Crystal, Symmetry, Case, Method, V/N [Å³/atom], lab value
BaSrCu3O5, Amm2, -, DFT (PBEsol), 13.8, -
ZrGaTl2, I4/mmm, -, DFT (PBEsol), 21.3, -
YTaO4, C2/m, -, DFT (PBEsol), 15.1, YTaO4 (P2/c): volume 12.25 Å³/atom (diffraction)
Cs2MgI2Br2, I4/mmm, -, PET-OMAD-S (machine-learned potential), 38.8, -
MoS3, Imma, -1% (001) biaxial strain, DFT (PBEsol), 18.5, -
B19 WIr, Pmma, -0.8% (001) biaxial strain, HSE06 hybrid DFT, 14.6, unstrained WIr (Pmma): volume 14.78 Å³/atom (diffraction)
HfIrPdIn, F-43m, -, HSE12s+SOC, 17.2, -
Zr3Ta2AlC2, P3m1, -, SevenNet-0 (machine-learned potential), 17.0, -
Ag5Cu4, I4/mmm, -, MACE-MPA-0 (machine-learned potential), 15.5, -
Ga4Al3As7, R3m, -, GFN1-xTB (tight binding), 23.0, -
ZrPtSe2Te2, P3m1, +0.75% axial strain in the [11-20] direction, rVV10, 26.6, -
ZnNiP, P4/nmm, -, DFT-LDA, 12.5, -
ZnIn2Te4, P-42m, -, DFT-LDA, 31.9, -
MgYScHfO6, R3, -, SevenNet-0 (machine-learned potential), 12.5, -
Pt3MoSe2Te6, P3m1, -, r²SCAN+rVV10, 24.7, -
Pb5SnS4Se2, P-3m1, -, SevenNet-l3i5 (machine-learned potential), 27.7, -
AuCu5, P-62m, -, DFT (PBEsol), 12.4, -
PbS, P21/m, pressure: 3 GPa, optB86b-vdW, 26.7, "PbS (Fm-3m) at ambient pressure: volume 25.86 Å³/atom (120 K, diffraction)"
Y3Cu2Al, P4/mmm, -, r2SCAN meta-GGA, 21.7, -
Zn3Cd2In2S8, F222, -3.6% (001) biaxial strain, HSEsol, 21.9, -
NaSr2AcTe2Se2, P2/m, +3% axial strain in the [010] direction, r2SCAN meta-GGA, 34.4, -
MgCd2HgS4, I-42m, -1% (001) biaxial strain, PET-OMat-S (machine-learned potential), 25.4, -
La2CdCuSi2, P-6m2, -, HSE06 hybrid DFT, 23.3, -
Ta3N2, R-3c, -, DFT-LDA, 12.0, -
W2RhAg, I4/mmm, -, DFT (PBEsol), 15.1, -
2H-WTe2, P63/mmc, -, DFT-LDA, 24.2, -
BaAu2P4, I4/mmm, -, r2SCAN meta-GGA, 21.7, "BaAu2P4 (Fddd): volume 22.54 Å³/atom (293 K, diffraction)"
Ga2Al2N3As, P3m1, +2% biaxial strain in the (0001) plane, PET-MAD-S 1.6 (machine-learned potential), 13.5, -
SrHfNb2O8, P-3m1, -, r²SCAN+D3(BJ), 16.8, -
Al4PAs2Sb, I-42m, -, WC, 24.1, -
Co2RuSi2, I4/mmm, -1% biaxial strain in the (001) plane, HSE06 hybrid DFT, 11.8, -
Nb2W2CN, I-4m2, -, SevenNet-l3i5 (machine-learned potential), 13.1, -